Calculated properties

r²SCAN predicts that magnesium metasilicate perovskite has a maximum phonon frequency of 945 cm^-1, a highest LO phonon frequency at Γ of 945 cm^-1, a phonon band centre of 486 cm^-1, a Debye temperature θD from the average phonon frequency of 932 K, a largest frequency gap in the phonon band structure of 0 cm^-1 and a ZPE of 90.4 meV per atom. In experiments on it, the Debye temperature is 1080 K (300 K, from elastic constants, from Brillouin sound velocities of Yeganeh-Haeri).

r2SCAN+rVV10 predicts that tetragonal Ca₂CsKSb₂ [No. 99] has a maximum phonon frequency of 234 cm^-1, a highest LO phonon frequency at Γ of 204 cm^-1, a phonon band centre of 105 cm^-1, a Debye temperature θD from the average phonon frequency of 202 K, a largest frequency gap in the phonon band structure of 15 cm^-1 and a ZPE of 19.6 meV per atom.

r²SCAN gives orthorhombic platinum diphosphide (PtP₂) [No. 58] a maximum phonon frequency of 505 cm^-1, a phonon band centre of 300 cm^-1, a Debye temperature θD from the average phonon frequency of 575 K, a largest frequency gap in the phonon band structure of 50 cm^-1, a ZPE of 55.8 meV per atom and a cv at 298 K of 0.240 J/(g K).

r²SCAN gives cubic Al₁₆Pd₇Ti₆ [No. 225] a maximum phonon frequency of 408 cm^-1, a phonon band centre of 231 cm^-1, a Debye temperature θD from the average phonon frequency of 443 K, a largest frequency gap in the phonon band structure of 0 cm^-1, a ZPE of 42.9 meV per atom and a cv at 298 K of 0.440 J/(g K).

r²SCAN predicts that monoclinic lithium indium tungstate (LiInW₂O₈) [No. 15] has a maximum phonon frequency of 932 cm^-1, a highest LO phonon frequency at Γ of 930 cm^-1, a phonon band centre of 389 cm^-1, a Debye temperature θD from the average phonon frequency of 745 K, a largest frequency gap in the phonon band structure of 33 cm^-1 and a ZPE of 72.3 meV per atom.

r2SCAN+rVV10 gives KLiTiSe3 [C2/c] a maximum phonon frequency of 398 cm^-1, a highest LO phonon frequency at Γ of 398 cm^-1, a phonon band centre of 162 cm^-1, a Debye temperature θD from the average phonon frequency of 310 K, a largest frequency gap in the phonon band structure of 6 cm^-1 and a ZPE of 30.1 meV per atom.

r²SCAN gives orthorhombic B₃O₉RbSr₄ [No. 40] a maximum phonon frequency of 1339 cm^-1, a highest LO phonon frequency at Γ of 1339 cm^-1, a phonon band centre of 433 cm^-1, a Debye temperature θD from the average phonon frequency of 831 K, a largest frequency gap in the phonon band structure of 225 cm^-1 and a ZPE of 80.6 meV per atom.

r²SCAN gives monoclinic Ba₂LaO₆Ta [No. 14] a maximum phonon frequency of 783 cm^-1, a phonon band centre of 260 cm^-1, a Debye temperature θD from the average phonon frequency of 500 K, a largest frequency gap in the phonon band structure of 115 cm^-1, a ZPE of 48.4 meV per atom and a cv at 298 K of 0.307 J/(g K).

r2SCAN+rVV10 gives tetradymite (Bi₁₄S₈Te₁₃) a maximum phonon frequency of 235 cm^-1.

r²SCAN gives tetragonal holmium orthoarsenate (HoAsO₄) [No. 141] a maximum phonon frequency of 948 cm^-1, a highest LO phonon frequency at Γ of 940 cm^-1, a phonon band centre of 392 cm^-1, a Debye temperature θD from the average phonon frequency of 752 K, a largest frequency gap in the phonon band structure of 259 cm^-1 and a ZPE of 72.9 meV per atom.

r²SCAN gives tetragonal Cu₂O₂STeY₂ [No. 99] a maximum phonon frequency of 594 cm^-1, a highest LO phonon frequency at Γ of 572 cm^-1, a phonon band centre of 216 cm^-1, a Debye temperature θD from the average phonon frequency of 414 K, a largest frequency gap in the phonon band structure of 51 cm^-1 and a ZPE of 40.1 meV per atom.

r²SCAN predicts that trigonal BiInIrO₆ [No. 163] (remark: may be too low, without LO-TO splitting) has a maximum phonon frequency of 663 cm^-1.